DFT results

Q: What does r2SCAN give for Mg2NiGaO6 [R3] (-1% biaxial strain in the (0001) plane)?
A: The volume is 9.4 Å³ per atom.

Task: estimate the HSE12s result for AuAg4 [I4/mmm].
Answer: volume 17.8 Å³ per atom

Task: estimate the HSE06 result for Ca2CuO3 (dicalcium cuprate) [Immm, #71] (pressurized to 5 GPa).
Answer: volume 12.0 Å³ per atom
Measurements on Ca2CuO3 (Immm) at ambient pressure find a volume of 12.56 Å³/atom (diffraction).

Q: What does HSE06 give for Sc3Ag2 [I4/mmm, #139]?
A: The volume is 21.5 Å³ per atom.

Task: estimate the GFN1-xTB (tight binding) result for InAl4P4As [Imm2, #44].
Answer: volume 22.5 Å³ per atom

Task: estimate the SOGGA11 result for LaY2ScP4 [Imma, #74].
Answer: volume 23.3 Å³ per atom

Q: What does MACE-MPA-0 (machine-learned potential) give for Ca2CdSbBi [Cmc2_1, #36]?
A: The volume is 30.6 Å³ per atom.

Q: What does PBEsol give for HfTaNb2Ni4Si8 [I4mm, #107] (FM ordering)?
A: The volume is 13.7 Å³ per atom.

Q: What does PET-MAD-S 1.6 (machine-learned potential) give for KNCO [R3m, #160]?
A: The volume is 19.9 Å³ per atom.

Task: estimate the HSE06 result for NbAlN [P4/nmm, #129].
Answer: volume 12.1 Å³ per atom

Task: estimate the r2SCAN result for ordered Mg0.5Zn0.5O [Pmn2_1, #31].
Answer: volume 11.8 Å³ per atom

Task: estimate the rev-vdW-DF2 result for ordered MoSe1.5Te0.5 [P-6m2, #187].
Answer: volume 21.6 Å³ per atom

Q: What does PBEsol give for Cs2TlCl5 [I4mm, #107] (+0.75% uniaxial deformation along [110])?
A: The volume is 35.7 Å³ per atom.
As measured, unstrained Cs2TlCl5 (Pnma) has a volume of 32.49 Å³/atom (diffraction).

Q: What does PET-OMAD-S (machine-learned potential) give for La4Al3 [R-3]?
A: The volume is 26.7 Å³ per atom.

Task: estimate the r2SCAN result for In3B3P2Sb3As [P1].
Answer: volume 22.1 Å³ per atom

Q: What does PET-MAD-S 1.6 (machine-learned potential) give for In2SbAsS6Se2 [P1, #1]?
A: The volume is 28.6 Å³ per atom.